Simulation summary

When NiPt₁₂Re₃ (space group P4/mmm, #123) is calculated with PET-OMat-S (machine-learned potential), the compression modulus is 248 GPa.
We ran DFT (r2SCAN) on AuNa₃Te₂ (space group I4₁32, #214) (+3.6% [111] uniaxial strain) and found that its volume per atom is 30.8 Å3/atom.
When CdCu₂GeS₂Te₂ (space group Ama2, #40) is calculated with PET-OMat-S (machine-learned potential), the modulus of rigidity (Hill average) is 20.43 GPa, the Young's modulus E in the Hill approximation is 54.17 GPa, the highest phonon frequency at q = 0 for the cell used in the calculation is 278.0 1/cm, the energy relative to the Fmm2 ordering is 24.96 meV per atom, the Poisson's ratio (Hill) is 0.326 and the polycrystalline longitudinal sound velocity is 3.856 km s⁻¹.
In experiments on CoO6Pb2Te (P21/c), the ordered moment is 2.43 μB (for Co, at 5 K, by neutron diffraction, on a powder). When CoO₆Pb₂Te (space group R3̄, #148) is calculated with TASK, the maximum site-projected spin moment is 2.699 μB.
We ran HISS on BiCuFe (space group P4/nmm, #129) and found that its near-Fermi-level density of states (DOS, window half-width ≈ 0.2 eV) is 0.214 states/eV per atom, its spin polarisation of the electronic states near the Fermi level is 17.72 % and its maximum site-projected spin moment is 3.049 μB.
As measured, unstrained O2Sn (P42/mnm) has a band gap of 3.5 eV (approximate). When rutile O₂Sn (at the lattice parameters of ZrO₂) is calculated with GW (G0W0@PBEsol), the calculated band gap is 1.83 eV.
When C₂Mo₂Nb (space group R3̄m, #166) is calculated with r2SCAN+rVV10, the volume per atom is 11.9 Å3/atom.
We ran revTPSS on AlHf₅ (space group P6̄2m, #189) (at the lattice parameters of Ti₅Al) and found that its near-Fermi-level density of states (DOS, window half-width ≈ 0.2 eV) is 0.562 states/eV per atom.
We ran PET-OMat-S (machine-learned potential) on CCu₃S₄ (space group I4̄2m, #121) and found that its lowest zone-center optical phonon frequency (negative if imaginary) is 87.77 1/cm.
In experiments on unstrained O2Si (amorphous, fused silica), the band gap is 9.0 eV (298 K). When beta-cristobalite O₂Si (space group I4̄2d, #122) ([100]–[001] shear strain: +4.5%) is calculated with hybrid DFT (HSE06), the calculated band gap is 7.46 eV.
We ran hybrid DFT (HSE06) on CrS₂ (space group C2/m, #12) (at the lattice parameters of TiS₂) and found that its maximum site-projected spin moment is 2.932 μB.
When SeTe₂ (space group P3̄m1, #164) is calculated with rev-vdW-DF2, the average Fermi velocity is 6.634 10⁵ m/s and the relative energy vs. the P63mc polymorph is -3.89 meV per atom.
We ran DFT (r2SCAN) on chalcopyrite MgP₂Si (-0.5% [100] uniaxial strain) and found that its electron effective mass is 0.35 m0.
When PbS₃ (space group P2₁/m, #11) (1.5 GPa) is calculated with hybrid DFT (HSE06), the calculated band gap is 0.39 eV.
When GeMn₂Ni₄Si (space group P4/mmm, #123) is calculated with SevenNet-0 (machine-learned potential), the modulus of rigidity (Hill average) is 35.74 GPa, the Young's modulus E in the Hill approximation is 99.08 GPa, the elastic stiffness c11 is 183.4 GPa, the elastic stiffness c12 is 109.5 GPa, the elastic stiffness c13 is 135.3 GPa and the elastic stiffness c33 is 183.8 GPa.
When LuScMn4C4 (space group F222) (+2.4% biaxial strain in the (001) plane) is calculated with DFT (PBEsol), the near-Fermi-level density of states (DOS, window half-width ≈ 0.2 eV) is 0.788 states/eV per atom, the total energy per atom referenced to zero strain is 14.90 meV per atom and the average in-plane stress (tensile positive) is 9.141 GPa.
When CoCu₂I₄ (space group Fmm2, #42) (biaxially strained by +2.25% in the (001) plane) is calculated with hybrid DFT (HSE06), the net spin moment is 0.00 μB per atom.
Measurements on unstrained AsRuSe (arsenopyrite type, P21/c) find a density of 8.11 g/cm³ (298 K, X-ray density). We ran hybrid DFT (HSE06) on AsRuSe (space group P2₁, #4) (biaxially strained by +3% in the (001) plane) and found that its lattice parameter along the a axis is 6.241 Å, its b-axis lattice constant is 6.238 Å, its c-axis lattice parameter is 6.107 Å, its ρ_calc is 7.793 g/cm3, its mean NN distance is 2.441 Å and its shortest Se nearest-neighbour distance is 2.413 Å.
When C₈H₉NO (space group P1̄, #2) is calculated with DFT (PBEsol) (remark: doubtful: it includes the strain energy of another functional's geometry), the formation energy is -0.20 eV atom⁻¹.
When HfZr3Co4Pt4In4 (space group P-43m) is calculated with hybrid DFT (HSE06), the near-Fermi-level density of states (DOS, window half-width ≈ 0.4 eV) is 0.147 states/eV per atom, the spin polarisation of the electronic states near the Fermi level is 60.72 % and the maximum site-projected spin moment is 1.929 μB.
When AlBPSb (space group Fmm2, #42) is calculated with DFT (r2SCAN), the formation energy is 0.00 eV atom⁻¹.
We ran DFT (r2SCAN) on Hf4CN3 (space group C2/c) (+3% shear strain between [010] and [100]) and found that its near-Fermi-level density of states (DOS, window half-width ≈ 0.4 eV) is 0.253 states/eV per atom, its total energy per atom referenced to zero strain is 5.935 meV per atom and its shearing stress (τ) is 5.374 GPa.
We ran DFT (PBEsol) on As₄B₂In₃P (space group Imm2, #44) and found that its volume per atom is 21.1 Å3/atom.
When Al₂Ga₄PSb₅ (space group P3m1, #156) is calculated with hybrid DFT (HSE06) (remark: doubtful: it includes the strain energy of another functional's geometry), the formation energy is -0.27 eV atom⁻¹.
When Ge₅SiSn₆ (space group P3m1, #156) is calculated with DFT (PBEsol), the near-Fermi-level density of states (DOS, window half-width ≈ 0.4 eV) is 0.190 states/eV per atom.
When MoReS₆Ti (space group P3m1, #156) is calculated with LAK (remark: doubtful), the spin polarisation of the electronic states near the Fermi level is 68.54 %.
When cubic perovskite CaO₃V (at the lattice parameters of SrVO₃) is calculated with hybrid DFT (HSE06), the net spin moment is 0.20 μB per atom.
In the lab, TlInTe2 (I4/mcm) shows a volume of 32.38 Å³/atom (diffraction). We ran DFT (PBEsol) on tetragonal TlInTe2 (space group I4/mcm) and found that its volume per atom is 31.5 Å3/atom.
We ran DFT (PBEsol) on CrBi4Te7 (space group C2/m) (+0.8% biaxial strain in the (010) plane) and found that its lattice parameter along the a axis is 14.14 Å, its b-axis lattice constant is 4.286 Å, its c-axis lattice parameter is 13.16 Å, its ρ_calc is 7.662 g/cm3, its mean NN distance is 2.935 Å and its shortest Te nearest-neighbour distance is 2.705 Å.
When Ti2BiSb3 (space group Fmm2) is calculated with PBEsol+DMFT, the largest lasting magnetic moment of any d shell in the paramagnetic regime is 0.098 μB, the largest instantaneous d-shell magnetic moment is 1.652 μB and the mass enhancement factor is 1.146.
We ran DFT (r2SCAN) on Au₄La₂Pd₃ (space group Fmmm, #69) (biaxially strained by -2% in the (100) plane) and found that its near-Fermi-level density of states (DOS, window half-width ≈ 0.2 eV) is 0.390 states/eV per atom, its total energy per atom referenced to zero strain is 12.04 meV per atom and its average in-plane stress (tensile positive) is -4.893 GPa.
When BrF₂I₃Rb₂ (space group I4mm, #107) is calculated with PET-MAD-S 1.6+D3(BJ) (machine-learned potential), the volume per atom is 33.2 Å3/atom.